| Crystal | Space group | System | Theory | Remark | Result | measured |
|---|---|---|---|---|---|---|
| Al5Rh2Ru3 | #123 | +2% biaxial strain in the (100) plane | DFT (r2SCAN) | doubtful: the k-mesh, or the interpolation on it, may be too coarse | density of states at the Fermi level 0.504 states/eV per atom | - |
| TbAs | Fm-3m | - | DFT-PBEsol | - | density of states at the Fermi level 2.513 states/eV per atom; mean Fermi velocity ⟨v_F⟩ 0.500 10⁵ m/s; spin polarisation of the electronic states near the Fermi level -94.96 %; maximum spin magnetic moment on a single atom 5.802 μ_B | ordered moment 7.7 μB (powder, for Tb, neutron diffraction) |
| digallium trisulfide (Ga2S3) | #167 | on the lattice of In2S3 | PBE+D3 | - | density of states at the Fermi level 0.020 states/eV per atom | - |
| MoTi | #65 | - | DFT (LDA) | - | density of states at the Fermi level 1.053 states/eV per atom; mean Fermi velocity ⟨v_F⟩ 4.909 10⁵ m/s | - |
| BiGaGeSe4 | #119 | at 2 GPa | DFT-PBE | - | density of states at the Fermi level 0.299 states/eV per atom | - |
| MnTe | Fm-3m | +1.5% biaxial strain in the (111) plane | RPBE | not the ground state | density of states at the Fermi level 0.479 states/eV per atom; mean Fermi velocity ⟨v_F⟩ 4.955 10⁵ m/s; spin polarisation of the electronic states near the Fermi level 13.06 %; maximum spin magnetic moment on a single atom 4.441 μ_B; elastic strain energy 2.504 meV atom⁻¹; ⟨σ_∥⟩ (tension positive) 1.123 GPa | unstrained MnTe (NiAs type, P63/mmc): ordered moment 5 μB (for Mn) |
| CFe4SnTi2 | #123 | - | DFT (r2SCAN) | - | density of states at the Fermi level 0.057 states/eV per atom | - |
| As2CuNiSr | #119 | +3% uniaxial strain along [100], other dimensions held | DFT (LDA) | - | density of states at the Fermi level 0.397 states/eV per atom | - |